According to HSE, Sr5Nb4O15 (P-3c1) has a calculated bandgap of 4.4 eV. Experimentally, it has an optical gap of 4.04 eV (at an unstated temperature, from the onset of diffuse reflectance, on a powder).
At the HSE level, the holmium vanadium oxide Ho2V2O7 (Fd-3m, No. 227) (remark: 4f levels left out) shows a calculated bandgap of 2.0 eV.
At the r²SCAN level, the scandium bismuth selenide Sc2BiSe (P-6m2, No. 187) shows a calculated bandgap of 0.0 eV.
At the HSE level, BaC2O2N4·3H2O (Pnma, No. 62) shows a calculated bandgap of 6.0 eV.
According to r2SCAN+D4, SiSe (silicon monoselenide) (Pnma, No. 62) has a calculated bandgap of 0.2 eV.
At the HSE level, the silver cadmium indium sulfide AgCd2InS4 (Pmn21, No. 31) shows a calculated bandgap of 1.9 eV.
At the HSE level, the indium tungsten oxide In2WO6 (P212121, No. 19) shows a calculated bandgap of 4.3 eV.
According to r²SCAN, the magnesium tantalum boride MgTa44B90 (C2/m, No. 12) has a calculated bandgap of 0.0 eV.
At the HSE06 with spin-orbit coupling level, Cu2InAlSe2S2 (P1) shows a calculated bandgap of 1.8 eV.
At the B3LYP level, Cu7PdP8N16 (I-4) shows a calculated bandgap of 2.5 eV.
At the HSE level, AgNi(CN)4 (Cmcm, No. 63) shows a calculated bandgap of 2.4 eV.
At the r²SCAN level, the uranium zirconium carbide UZrC2 (R-3m, No. 166) (treated as non-magnetic) shows a calculated bandgap of 0.0 eV.
According to HSE, KLaSiO4 (Pnma, No. 62) has a calculated bandgap of 5.4 eV.
At the HSE level, BaSm4Si3O12Se (P63, No. 173) (remark: 4f levels left out) shows a calculated bandgap of 3.6 eV.
According to r2SCAN+rVV10, NiAs-type RhBi has a calculated bandgap of 0.0 eV. Experimentally, RhBi (P63/mmc) has a band gap of 0 eV (B8_1, a metal, no gap).
At the HSE level, the zinc beryllium sulfide Zn3BeS4 (R3m, No. 160) shows a calculated bandgap of 3.8 eV.
According to r2SCAN+rVV10, Bi2TeSe2 (R3m, No. 160) has a calculated bandgap of 0.6 eV. In the lab, Bi2TeSe2 (alloy, R-3m) shows a band gap of 0.25 eV (ARPES at 10-80 K).
At the HSE level, NbSeBr3 (P2/c) shows a calculated bandgap of 1.7 eV.
At the HSE level, Cs3Rb(O2)4 (I-42m) shows a calculated bandgap of 2.6 eV.
At the HSE level, MgAl(HPO4)(PO4)·2H2O (P21, No. 4) shows a calculated bandgap of 7.2 eV.
According to HSE, CuGaSeS (Cc, No. 9) has a calculated bandgap of 1.7 eV. As measured, CuGaSeS (I-42d) has a band gap of 2.08 eV (experimental value quoted from Samanta).
At the HSE level, the strontium ruthenium oxide Sr4Ru2O9 (P321, No. 150) shows a calculated bandgap of 2.7 eV.
At the HSE level, the radium hafnium oxide Ra4HfO6 (R-3c, No. 167) shows a calculated bandgap of 3.7 eV.
At the HSE level, KZnAsO4 (I-4, No. 82) shows a calculated bandgap of 5.3 eV.
According to r²SCAN, Zr12Al12C4S (F-43m, No. 216) (treated as non-magnetic) has a calculated bandgap of 0.0 eV.
At the HSE level, Er2Te4O11 (C2/c, No. 15) (remark: 4f levels left out) shows a calculated bandgap of 4.6 eV.
At the HSE level, Tl2HgSiSe4 (I-42m, No. 121) shows a calculated bandgap of 1.3 eV.
At the HSE level, the gallium tin oxide Ga4SnO8 (C2/m, No. 12) shows a calculated bandgap of 4.1 eV.
According to HSE, PbIn2S4 (C2/m) has a calculated bandgap of 1.5 eV.
According to HSE, ZnAu2SnTeS3 (Cm, No. 8) has a calculated bandgap of 0.3 eV.
According to HSE, pyrochlore thulium stannate (remark: 4f levels left out) has a calculated bandgap of 4.5 eV.
At the DD-RSH-CAM level, alpha-quartz SiO2 (P3221) shows a calculated bandgap of 10.9 eV. In the lab, it shows a band gap of 9.0 eV (quartz, approximate).